Calculated properties

Nb2V3Fe [No. 166]; LDA (VWN); N(E) within ~0.4 eV of EF: 1.095 states/eV per atom
SrMgAu [Pnma]; DFT (PBEsol); lowest zone-center optical phonon frequency (negative if imaginary): 49.54 cm^-1
delafossite copper(I) aluminate [No. 166], point defect Co_Cu, 1 in every 16 substituted; DFT (r2SCAN); net spin magnetic moment per cell: 2 μB; highest spin moment of any atom: 1.887 μB
MgZn4S4Te [No. 160], point defect As_S (site 3 of 4), 1 in every 16 substituted; DFT (r2SCAN); computed widest DOS gap near the Fermi level EF: 1.303 eV; computed ε(lowest unoccupied) − ε(highest occupied): 0.000 eV
CaV2O5 [Pmmn], In substituting for V, 1 in 8; hybrid DFT (HSE06) (remark: not the ground state); computed ε(lowest unoccupied) − ε(highest occupied): 1.860 eV; net spin magnetic moment per cell: 6 μB; highest spin moment of any atom: 0.788 μB
InGa4AlSb6 [No. 6], neutral point defect Al_Sb (site 5 of 6), periodic cell with 24 atoms; DFT (r2SCAN); mean radial displacement of the defect's first coordination shell (positive outward): -0.118 Å; maximum displacement of a host atom from its unrelaxed position: 0.135 Å
La2PtAs2 [No. 194], point defect Sn_As (6-fold site), 1 in every 12 substituted; DFT (r2SCAN); lattice parameter a: 4.385 Å; c: 15.46 Å; ⟨dNN⟩ (dopant site, 6-fold coordination): 3.216 Å; volumetric strain based on volume per atom: 1.140 %
V10Si6C [No. 162], point defect Nb_V (site 3 of 3), 1 in every 20 substituted; r2SCAN+SOC; N(E) within ~0.4 eV of EF: 0.646 states/eV per atom
CrPd14Te [No. 123], neutral point defect Vac_Pd (site 2 of 5), periodic cell with 32 atoms; rMS-RPBEl; N(E) within ~0.4 eV of EF: 1.215 states/eV per atom; electron spin polarization in an energy window around EF: 18.37 %; highest spin moment of any atom: 3.376 μB
LaRuSn (001) [No. 12], d_slab = 14.9 Å; hybrid DFT (HSE06) (remark: doubtful: it includes the strain energy of another functional's geometry); surface energy: 0.80 J/m²
O3-nickel(IV) oxide, nanosheet, thickness of 3 layers; r2SCAN+D3(BJ); computed min. direct gap: 1.732 eV
PtPd5As [No. 123], point defect Al_As, 1 in every 4 substituted; DFT (r2SCAN); N(E) within ~0.4 eV of EF: 0.768 states/eV per atom
WMo3S6Te2 [P3m1], Fe substituting for Mo (site 3 of 3), 16.7% Fe; r2SCAN+rVV10; lattice parameter a: 3.262 Å; c: 25.60 Å; ⟨dNN⟩ (dopant site, 6-fold coordination): 2.317 Å; volumetric strain based on volume per atom: -0.775 %
D019 TiCo3 [No. 194]; MEAM (force field); volume per atom: 11.6 Å3/atom [lab value: TiCo3 (Pm-3m): volume = 11.80 Å³/atom (diffraction)]
CaAsN [No. 11], neutral point defect Vac_N, 48-atom cell, chemical potentials of the pure elements; PET-OMat-S (machine-learned potential); formation energy E_f: 0.40 eV
LaNi6Cu6 [No. 12], point defect Co_Ni (12-fold site), 1 in every 12 substituted; DFT (r2SCAN); lattice parameter a: 9.613 Å; b-axis length: 8.326 Å; c: 4.743 Å; ⟨dNN⟩ (dopant site, 12-fold coordination): 2.632 Å; volumetric strain based on volume per atom: 0.577 %
AlInGaTe3 [C2/m]; DFT (PBEsol); N(E) within ~0.4 eV of EF: 0.396 states/eV per atom
CoPt3Cu3 (11-20) [No. 160], d_slab = 6.6 Å; DFT (LDA) (remark: doubtful: it includes the strain energy of another functional's geometry); surface energy: 2.54 J/m²
EuIrSn2 [Cmcm], (010) surface, 5.5 Å film; DFT (PBEsol) (remark: doubtful); N(E) within ~0.2 eV of EF: 1.460 states/eV per atom
cinnabar-type mercury(II) telluride, substitutional vanadium on the Hg site, 1 in every 12 substituted; WC (remark: doubtful: it includes the strain energy of another functional's geometry); substitution energy E_sub: 0.53 eV
Ni5Ga2Si [No. 139], neutral point defect Vac_Si, periodic cell with 32 atoms; r2SCAN+rVV10 (remark: doubtful: the average over energy may be far from the value at the Fermi level itself, and can even change the other way); N(E) within ~0.4 eV of EF: 0.765 states/eV per atom
BaZn3Al4 [No. 123], point defect Sn_Al, 1 in every 16 substituted; DFT (r2SCAN); N(E) within ~0.4 eV of EF: 0.308 states/eV per atom
CaCuO2 [No. 65]; SevenNet-0 (machine-learned potential); elastic constant C44: 31.00 GPa; νH: 0.282; vL (polycrystal): 6.388 km s⁻¹; shear sound speed (polycrystalline): 3.519 km s⁻¹; θD from the mean sound velocity: 509.9 K
ScB4 [No. 127]; hybrid DFT (HSE06) (remark: doubtful: it includes the strain energy of another functional's geometry); formation enthalpy: -0.51 eV per atom